LaIrCuZn in R3m (on the lattice of SrIrCuZn) was studied in hybrid DFT (HSE06) (remark: without LO-TO splitting), where its maximum zone-center phonon frequency (no LO-TO splitting) equals 217 cm^-1.

Ni2RhTi3 in P4/mmm, no. 123 was studied in DFT (r2SCAN) (remark: without LO-TO splitting), where its maximum zone-center phonon frequency (no LO-TO splitting) equals 271 cm^-1.

Within hybrid DFT (HSE06), MgRh5 in R32, no. 155 (remark: without LO-TO splitting) is found to have a maximum zone-center phonon frequency (no LO-TO splitting) of 331 cm^-1.

MgMnSi in P4/nmm, no. 129 was studied in rVV10 (remark: not the ground state; without LO-TO splitting), where its maximum zone-center phonon frequency (no LO-TO splitting) equals 361 cm^-1.

Within PET-OMat-S (machine-learned potential), Nb3Zn in Pm-3m, no. 221 (constrained to the Zr3Zn lattice) (remark: without LO-TO splitting) is found to have a maximum zone-center phonon frequency (no LO-TO splitting) of 167 cm^-1.

Au2MgZr in P6_3/mmc, no. 194 was studied in DFT (PBEsol) (remark: without LO-TO splitting), where its maximum zone-center phonon frequency (no LO-TO splitting) equals 303 cm^-1.

Within DFT (r2SCAN), NiCu3Ga2 in P-3m1 (remark: without LO-TO splitting) is found to have a maximum zone-center phonon frequency (no LO-TO splitting) of 268 cm^-1.

Within DFT (r2SCAN), AcCsS2 in P6_3/mmc, no. 194 (remark: without LO-TO splitting) is found to have a maximum zone-center phonon frequency (no LO-TO splitting) of 249 cm^-1.

Within PET-OMat-S (machine-learned potential), C4MoSi2W in P3m1, no. 156 (uniaxial [0001] strain of +1%) (remark: without LO-TO splitting) is found to have a maximum zone-center phonon frequency (no LO-TO splitting) of 782 cm^-1.

1T-PdSe2 in P-3m1, no. 164 (at 15 GPa) was studied in hybrid DFT (HSE06) (remark: without LO-TO splitting), where its maximum zone-center phonon frequency (no LO-TO splitting) equals 266 cm^-1. In the lab, PdSe2 (orthorhombic puckered pentagonal layered, Pbca) at ambient pressure shows a highest zone-centre phonon of 271.5 cm⁻¹ (300 K, Raman).

CsI4In2Tl in P2/m, no. 10 (uniaxial [010] strain of -0.5%) was studied in DFT (PBEsol) (remark: without LO-TO splitting), where its maximum zone-center phonon frequency (no LO-TO splitting) equals 82 cm^-1.

Within DFT (PBEsol), CdHgMgSe3 in Imm2, no. 44 (remark: without LO-TO splitting) is found to have a maximum zone-center phonon frequency (no LO-TO splitting) of 282 cm^-1.